With DFT-PBEsol, we obtain for RbNa2VO4 (space group #121) an average volume per atom of 15.6 Å3/atom.
Calculations on Cd3Hg2SSe4 (space group R3m) with Stillinger-Weber (force field) yield a bulk modulus B0 of 54 GPa.
Calculations on BaIrGeO6 (space group #149) with DFT-PBEsol yield a D(E) averaged from about 0.2 eV below to about 0.2 eV above EF of 0.620 states/eV per atom, a spin polarisation of the electronic states near the Fermi level of 32.96 % and a highest spin magnetic moment among all atomic sites of 0.961 μB.
With LAK, we obtain for Hf4WCN4 (space group #107) a D(E) averaged from about 0.2 eV below to about 0.2 eV above EF of 0.334 states/eV per atom.
With DFT-PBEsol, we obtain for MgPtGa (space group #194) a reflectance (589 nm) of 69.61 %, a RI at 589 nm of 1.417, an extinction coefficient at 589 nm of 3.579, a RI at 193 nm of 1.588 and an extinction coefficient at 193 nm of 1.685.
With DFT-PBEsol, we obtain for Cr2Rh3 (space group #139) a ΔEf of 0.14 eV atom⁻¹.
With SevenNet-l3i5 (machine-learned potential), we obtain for Ba3Pb5O8 (space group I4mm) an average volume per atom of 21.5 Å3/atom.
Calculations on Ti2WCN2 (space group #107) (at 8 gigapascals) with OFR2 yield a calculated band gap of 0.00 eV.
With mTASK, we obtain for Ag3P11 (space group #8) (-4.5% equibiaxial strain in (001), other strain components zero) a me* of 0.44 m_0.
Calculations on Ti2PdNi3Al2 (space group P3m1) (-2% uniaxial strain along [1-100]) with PET-OMAD-S (machine-learned potential) yield a strain energy per atom of 3.164 meV/atom and an axial stress under uniaxial loading (tensile positive) of -3.772 GPa.
With DFT-PBEsol, we obtain for Li2CaMgI6 (space group #146) a second-order elastic constant C33 of 38.33 GPa, a second-order elastic constant C44 of 12.18 GPa, an isotropic Poisson ratio (VRH) of 0.290, a longitudinal acoustic velocity (polycrystalline average) of 2.899 km/s, a transverse wave speed cT in a polycrystalline solid of 1.577 km/s and a Debye temperature ΘD from the average sound velocity of 164.5 K.
With DFT-HSE06, we obtain for VSnO4 (space group #26) (remark: doubtful) a me* of 4.01 m_0.
With r2SCAN+D3(BJ), we obtain for C12H12S4 (space group P21/c) (at 6 GPa) a maximum first-shell bond length around hydrogen of 1.092 Å and a relative volume change of -18.28 %.
Calculations on Sc8TeSe3 (space group I4mm) (on the lattice of Sc8TeS3) with DFT-r2SCAN yield a calculated band gap of 0.00 eV.
Calculations on ScGe3O6H3 (space group #160) with DFT-PBEsol yield a reciprocal of the direction-averaged inverse hole effective mass of 3.538 m_0.
With DFT-r2SCAN, we obtain for CoSn4 (space group #125) (biaxial ε∥ = +1%, (001) plane) (remark: doubtful) an average volume per atom of 23.4 Å3/atom.
With rVV10, we obtain for C6H12Te2 (space group P-1) a ΔEf of -0.04 eV atom⁻¹.
Calculations on LiScSn2O6 (space group #146) with DFT-PBEsol yield a polycrystalline shear modulus in the Voigt-Reuss-Hill approximation of 73.79 GPa, a polycrystalline Young's modulus (Hill) of 188.6 GPa, a second-order elastic constant C11 of 247.4 GPa, a second-order elastic constant C12 of 103.3 GPa and a second-order elastic constant C13 of 89.07 GPa.
Calculations on Li6PO5I (space group #216) (biaxial ε∥ = +3%, (001) plane) with DFT-HSE06 yield a density of 3.010 g/cm³, an average nearest-neighbour interatomic distance of 1.882 Å, a minimum first-shell distance around I of 2.993 Å, a maximum first-shell bond length around iodine of 3.061 Å and an εzz (z normal to the (001) plane) of -1.878 %.
With DFT-PBEsol, we obtain for TiV3Co8 (space group #115) a ΔEf of -0.10 eV atom⁻¹.
With r2SCAN+D3(BJ), we obtain for C7H4Cl2O (space group P21) (-3% biaxial strain in the (001) plane) an average volume per atom of 12.0 Å3/atom. In the lab, unstrained C7H4Cl2O (P21) shows a volume of 12.56 Å³/atom (120 K, diffraction).
With PET-OMat-S (machine-learned potential), we obtain for WMo6 (space group #12) (+1.6% equibiaxial strain in (001), other strain components zero) a strain energy per atom of 13.84 meV/atom and an avg. in-plane stress (+ = tension) of 8.417 GPa.
Calculations on SrGaTaS5 (space group #15) with MACE-MPA-0 (machine-learned potential) yield a ΔEf of -1.09 eV atom⁻¹.
Calculations on CdSb2 (space group P-3m1) with DFT-r2SCAN yield a D(E) averaged from about 0.2 eV below to about 0.2 eV above EF of 0.399 states/eV per atom and a mean magnitude of the group velocity on the Fermi surface of 8.670 10⁵ m/s.